First-principles data

Formula & Symmetry & Method & Compression modulus [GPa] & expt. \\
\hline
tetragonal Cu2 O4 Si1 & I$\bar{4}$2d & MACE-MPA-0 (machine-learned potential) & 115 & - \\
orthorhombic As8 Cd3 Mg1 & C222 & r2SCAN meta-GGA & 45 & - \\
tetragonal Ag1 Bi1 In2 S2 & I$\bar{4}$m2 & DFT (PBEsol) & 50 & - \\
orthorhombic Au4 Ga1 In2 La2 Zn1 & C222 & MACE-MPA-0 (machine-learned potential) & 76 & - \\
monoclinic Ag1 Nb2 Ta1 W4 & C2/m & PET-OMat-S (machine-learned potential) & 222 & - \\
rhombohedral B3 N2 P1 & R32 & rev-vdW-DF2 & 58 & - \\
cubic F6 Na1 Ta1 & Fm$\bar{3}$m & DFT-LDA & 33 & bulk modulus 14.47 GPa (high-pressure powder diffraction) \\
wurtzite-derived Mg$_{2}$SbN$_{3}$ & - & DFT (PBEsol) & 121 & - \\
Ta3Ni2 & I4/mmm & HSE06 hybrid DFT & 217 & - \\
monoclinic Al1 Ga1 O8 V2 & C2/m & PET-OMAD-S (machine-learned potential) & 107 & - \\
trigonal C4 Hf1 Nb1 Si2 & P3m1 & HSE06 hybrid DFT & 194 & - \\
monoclinic Bi1 Sc1 Se3 & P2$_{1}$/m & DFT (PBEsol) & 28 & - \\
orthorhombic Cl2 Cu1 Li4 N1 & Immm & DFT (PBEsol) & 41 & - \\
rhombohedral C1 Sn1 Zr2 & R$\bar{3}$m & DFT (PBEsol) & 128 & - \\
monoclinic As1 Ga3 P1 Sb1 & Cm & DFT (PBEsol) & 65 & - \\
cubic Ag3 Bi1 Se4 & P$\bar{4}$3m & SevenNet-l3i5 (machine-learned potential) & 39 & - \\